DFT results

When a F dopant on an O site in lithium niobite (NbLiO2) (1 in 16) is calculated with WC (remark: doubtful), the net spin moment of the cell is 0.114 μB and the largest spin moment on one atom is 0.016 μB. We ran r2SCAN+SOC on a Sn dopant on a W site (site 1 of 2) in orthorhombic W2VN3 in Amm2 (25% Sn) (remark: doubtful: the average over energy may be far from the value at the Fermi level itself, and can even change the other way) and found that its density of states within about 0.4 eV of the Fermi level is 0.400 states/eV per atom. We ran DFT-PBEsol on a (001) slab of TiSi2-type TiGe2 (8.7 Å film) and found that its surface energy is 1.78 J/m². When a (100) slab of monoclinic ReTaSi4 in C2/m (11.9 Å film) is calculated with DFT-PBE, the density of states within about 0.2 eV of the Fermi level is 0.436 states/eV per atom. We ran DFT-PBE on a thin (11-20)-oriented layer of Al2GaSb3 (about 9 Å thick ({110} on the underlying cubic axes), with P for the outermost Sb) and found that its theoretical band gap is 0.67 eV. We ran HSE06@PBE on antifluorite Li2S in Fm-3m and found that its theoretical band gap is 4.32 eV. We ran DFT-HSE06 on trigonal Cd3S2Se in P3m1 and found that its theoretical smallest direct gap is 1.649 eV. When the (10-10) surface of wurtzite MgO in P63mc (11.4 Å film) is calculated with PBEsol+D3(BJ) (remark: doubtful: it includes the strain energy of another functional's geometry), the surface energy is 1.87 J/m². Experiment gives MgO (Fm-3m) a mean surface energy of 1.2 J/m² (approximate). We ran PBE+D3(BJ) on a 2D sheet of 1T-TiTe2 in P-3m1 (3 layers) and found that its work function is 4.83 eV. As measured, TiTe2 (1T-CdI2 type, P-3m1) has a work function of 5.5 eV ((001) face, very-low-energy electron diffraction). When an In dopant on a Hg site in rhombohedral ZnHgSTe in R3m (1 in 7) is calculated with DFT-PBE, the substitution energy is -0.40 eV. We ran PBEsol+D3 on a (110) slab of CaC2-I (16.2 Å film) and found that its electron affinity is 3.63 eV. When the (010) surface of La3LuO6 in Cm (5.8 Å film) is calculated with SevenNet-l3i5 (machine-learned potential) (remark: doubtful: the cell's symmetry or starting geometry may have kept it from a lower structure), the surface energy is 0.84 J/m². When a 2D sheet of monoclinic Bi5SbSeTe8 in Cm (2 layers) is calculated with PBE+D3(BJ), the cleavage energy is 0.45 J/m². We ran DFT-PBE on a (11-20) slab of hexagonal ZnCd in P-6m2 (8.7 Å film) and found that its work function is 3.94 eV. We ran DFT-r2SCAN on a sheet of ZrSe2 and found that its electron affinity is 5.11 eV. When trigonal Zn3CdMg2Se6 in P31m is calculated with PET-OMat-S (machine-learned potential), the bulk modulus is 49 GPa.